First-principles data

When ordered Hg₀.₂₅Mg₀.₇₅S₀.₅Se₀.₅ in P3m1 (under biaxial strain of -3% in the (11-20) plane) is calculated with WC, the calculated band gap is 0.98 eV.
We ran MACE-MPA-0 (machine-learned potential) on Ba₂SnPbO₆ in P4/mmm and found that its elastic constant C44 is 59.79 GPa, its Poisson's ratio (Hill average) is 0.260, its longitudinal speed of sound in a polycrystal is 5.266 km/s, its transverse speed of sound in a polycrystal is 2.999 km/s and its elastic Debye temperature is 397.6 K.
When an ultrathin sheet of germanium(II) sulfide (keeping the SnS lattice) is calculated with PBE+SOC, the electron affinity is 3.66 eV.
When NaHg3 in Pm-3m is calculated with LDA (VWN), the density of states within about 0.2 eV of the Fermi level is 0.314 states/eV per atom.
When an ultrathin sheet of ordered GaTe₀.₅Se₀.₅ is calculated with PET-MAD-S 1.6 (machine-learned potential) (remark: without LO-TO splitting), the highest zone-center phonon is 292 cm⁻¹.
When Zr2Ta in P3m1 is calculated with DFT-LDA, the density of states within about 0.4 eV of the Fermi level is 1.477 states/eV per atom.
When ordered Cd₀.₇₅Zn₀.₂₅Te₀.₅Se₀.₅ in Cmm2 is calculated with DFT (PBE), the longest distance from Se to its first shell of neighbours is 2.725 Å.
We ran MACE-MPA-0 (machine-learned potential) on ordered In₁.₅Al₁.₅BN₄ in P3m1 and found that its volume is 11.3 Å³ per atom.
We ran DFT (PBEsol) on Fe₂CoPd in P4/mmm (under biaxial strain of -1.5% in the (001) plane) and found that its lattice constant a is 2.661 Å, its lattice constant c is 6.823 Å, its density is 9.521 g/cm³, its mean distance to the nearest neighbour is 2.486 Å, its shortest distance from Co to its first shell of neighbours is 2.429 Å and its longest distance from Co to its first shell of neighbours is 2.661 Å.
We ran rev-vdW-DF2 on PHF2 in P212121 (at 6 GPa) and found that its volume is 10.1 Å³ per atom.
We ran DFT (PBEsol) on AgCrHfS₄ in P2/m (+0.8% uniaxial deformation along [100]) and found that its lattice constant a is 6.054 Å, its lattice constant b is 3.533 Å, its lattice constant c is 6.333 Å, its density is 5.722 g/cm³, its mean distance to the nearest neighbour is 2.459 Å and its shortest distance from Hf to its first shell of neighbours is 2.510 Å.
We ran DFT (PBE) on ordered PbS₀.₅Se₀.₅ in R-3m (at p = 4.5 GPa) and found that its lowest optical phonon at the zone centre (negative if imaginary) is 63.17 cm⁻¹.
As measured, GaN (F-43m) has a Knoop hardness of 1830 kgf/mm², or 17.95 GPa (zincblende). As measured, GaN (P63mc) has a longitudinal speed of sound of 7.8 km/s (from the single-crystal elastic constants), a transverse speed of sound of 4.44 km/s (from the single-crystal elastic constants) and a Debye temperature of 592 K (calorimetric, T→0 limit from published cryogenic heat capacities). When zinc-blende gallium(III) nitride is calculated with GFN1-xTB (tight binding), the Vickers hardness (empirical estimate) is 8.224 GPa, the longitudinal speed of sound in a polycrystal is 5.619 km/s, the transverse speed of sound in a polycrystal is 3.180 km/s and the elastic Debye temperature is 448.9 K.
We ran DFT (PBEsol) on NbTi₃Si₈ in Pmm2 (-2% uniaxial deformation along [100]) and found that its energy relative to the unstrained cell is 4.211 meV/atom and its uniaxial stress, positive in tension is -4.664 GPa.
We ran PBE+D3(BJ) on ordered SnS₀.₇₅Se₀.₅Te₀.₇₅ in Pm (-3.6% uniaxial deformation along [010]) and found that its density of states within about 0.4 eV of the Fermi level is 0.322 states/eV per atom, its energy relative to the unstrained cell is 6.648 meV/atom and its uniaxial stress, positive in tension is -1.745 GPa.
When CoPt (P4/mmm) at ambient pressure is measured, the density is 15.7 g/cm³ (permanent-magnet alloy, 76.7 wt% Pt). We ran DFT (PBEsol) on Bh-ordered CoPt (at p = 6 GPa) and found that its lattice constant a is 2.661 Å, its lattice constant c is 4.170 Å, its density is 16.50 g/cm³, its mean distance to the nearest neighbour is 2.590 Å, its shortest distance from Co to its first shell of neighbours is 2.590 Å and its longest distance from Co to its first shell of neighbours is 2.661 Å.
When ordered Cd₀.₂₅Mg₀.₇₅O in P-4m2 is calculated with DFT (PBEsol), the formation energy is -2.25 eV per atom.
When ordered ZnZr₀.₅Ti₀.₅O₃ in R3 is calculated with SevenNet-l3i5 (machine-learned potential), the volume is 11.4 Å³ per atom.
When CoNiSe₂ in P-3m1 (under biaxial strain of -1% in the (0001) plane) is calculated with r2SCAN meta-GGA, the density of states within about 0.2 eV of the Fermi level is 0.760 states/eV per atom and the mean Fermi velocity is 3.437 10⁵ m/s.
We ran DFT (PBE) on RbCaCr₄As₄ in P4/mmm and found that its formation energy is -0.32 eV per atom.
As measured, W0.5Mo0.5SSe (alloy, P63/mmc) has an optical gap of 1.74 eV (nanostructure, UV-Vis absorbance). When ordered W₀.₅Mo₀.₅SSe in Pm (+4.5% uniaxial deformation along [100]) is calculated with r2SCAN meta-GGA, the calculated band gap is 0.78 eV.
When SnC in P63mc (-3% uniaxial strain along [1-100]) is calculated with DFT (PBEsol), the lattice constant a is 3.481 Å, the lattice constant c is 11.65 Å, the density is 6.961 g/cm³, the mean distance to the nearest neighbour is 2.151 Å, the shortest distance from Sn to its first shell of neighbours is 2.150 Å and the longest distance from Sn to its first shell of neighbours is 2.177 Å.
When CuTaCo2 in P4/mmm is calculated with EAM (force field) (remark: doubtful: it relaxed to a cell whose proportions differ from the given one's by over 8%; without LO-TO splitting), the highest zone-center phonon is 248 cm⁻¹.
We ran PET-MAD-S 1.6 (machine-learned potential) on YInAl₂N₄ in P2/m and found that its volume is 10.8 Å³ per atom.